Computed values

| formula | space group | system | theory | formation energy from the elements [eV/atom] | expt. |
|---|---|---|---|---|---|
| ordered In₀.₅Al₀.₅F₂ | #127 | - | r2SCAN+rVV10 | -3.19 | - |
| Al₄BaEuO₈ | #162 | - | r²SCAN | -3.30 | - |
| BaCeO3 | R-3c | no spin | r²SCAN | -3.35 | BaCeO3 (Pnma): formation enthalpy = -1690 kJ/mol, or -3.503 eV/atom (298.15 K, solution calorimetry in HCl + KI) |
| Na3Ir4Si4 | I-43m | - | PBE | -0.49 | - |